Mg3Zn2O5 (R-3m), at 8 GPa by DFT-LDA => conduction-band effective mass 0.34 mₑ
monoclinic GeCTe4 (#5) by DFT (PBE) => length of lattice vector a 12.40 Å, b-axis length 6.786 Å, c-axis lattice parameter 10.88 Å, D_calc 4.629 g cm⁻³, mean NN distance 2.336 Å, conventional unit cell angle β 111.1 °
rhombohedral Cd7Se2Te5 (#160) by Stillinger-Weber (force field) => lowest optical phonon frequency at Γ (imaginary shown as negative) 23.58 cm^-1
monoclinic InTlTe5 (#5) by PW91 (remark: doubtful: it includes the strain energy of another functional's geometry) => enthalpy of formation -0.11 eV per atom
T2-Al2MgC2, ε_biax = +2.4% in the (0001) plane, all other strains zero by DFT (PBE) => conduction-band effective mass 0.37 mₑ
trigonal selenium (#152) by DFT (PBE) (remark: doubtful) => length of lattice vector a 4.453 Å; vs experimental value: a = 4.364 Å (300 K)
cubic InTi3N4 (#221) by DFT (PBEsol) => DOS near E_F (about ±0.2 eV) 0.460 states/eV per atom
rhombohedral Pb2Si3C3Sn2 (#160) by DFT-LDA => DOS near E_F (about ±0.2 eV) 0.329 states/eV per atom
trigonal InSc2N3 (#164), uniaxially strained by -1% along [0001] by HSE06 hybrid DFT => calculated minimum direct band gap 3.385 eV
orthorhombic MgCaAsI (#25), +1% (001) biaxial strain by PBE+D3(BJ) => E_strained − E_unstrained 0.685 meV per atom, mean biaxial stress (tension positive) 0.259 GPa
orthorhombic Sn2Co2CuAg3 (#38) by DFT (PBEsol) => D_calc 9.852 g cm⁻³, mean NN distance 2.641 Å, length of lattice vector a 4.503 Å, b-axis length 5.699 Å, c-axis lattice parameter 9.752 Å, ⟨d⟩ from the Co site to its 12 NNs 2.811 Å
tetragonal tantalum arsenide (#109) by r2SCAN meta-GGA => lowest optical phonon frequency at Γ (imaginary shown as negative) 124.0 cm^-1
trigonal Ge2Ga2Te5 (#164), +3% (0001) biaxial strain by rev-vdW-DF2 => length of lattice vector a 4.245 Å, c-axis lattice parameter 15.89 Å, D_calc 6.179 g cm⁻³, mean NN distance 2.879 Å, shortest bond length from Ge to its first coordination sphere 2.937 Å, maximum distance from Ge to its first-shell neighbors 2.996 Å
trigonal Ga2SbAs (#156), +2% (0001) biaxial strain by PET-MAD-S 1.6 (machine-learned potential) => V/N 26.6 Å³ per atom
cubic NbTi3N4 (#221) by vdW-DF-C09 => Hill-averaged Poisson ratio 0.233, polycrystalline longitudinal sound velocity 9.607 km s⁻¹, transverse sound velocity v_t of the polycrystalline aggregate 5.672 km s⁻¹, Debye temperature (elastic) 876.3 K
Ag3Cu3Sb2 (Pmm2) by DFT-LDA => DOS near E_F (about ±0.2 eV) 0.285 states/eV per atom
tetragonal HfGe5N8 (#82) by DFT (PBEsol) => lowest optical phonon frequency at Γ (imaginary shown as negative) 31.68 cm^-1, mean clamped-ion dielectric constant 6.197, orientationally averaged refractive index in the long-wavelength limit 2.490
wurtzite gallium(III) nitride, +1.6% (11-20) biaxial strain by DFT (PBEsol) => calculated bandgap 1.60 eV; vs experimental value: unstrained GaN (2H, P63mc): band gap = 3.39 eV (300 K)
cubic InTlK2 (#216), uniaxially strained by -0.8% along [110] by PET-MAD-S 1.6 (machine-learned potential) => E_strained − E_unstrained 0.125 meV per atom, σ_uniaxial (tensile > 0) -0.165 GPa
Sr2TiNbO6 (P4/mmm) by WC => V/N 12.5 Å³ per atom
tetragonal yttrium tantalate (#119), using the ScTaO4 cell parameters by WC => harmonic mean of the directional hole effective masses 2.185 mₑ
2H-WSe2 (P63/mmc) by rev-vdW-DF2 => V/N 20.6 Å³ per atom; vs experimental value: volume = 20.26 Å³/atom (diffraction)
SnPbS4 (I-4) by DFT (PBEsol) => harmonic mean of the directional hole effective masses 0.423 mₑ
cubic Ga3Te (#225) by DFT-LDA => V/N 20.7 Å³ per atom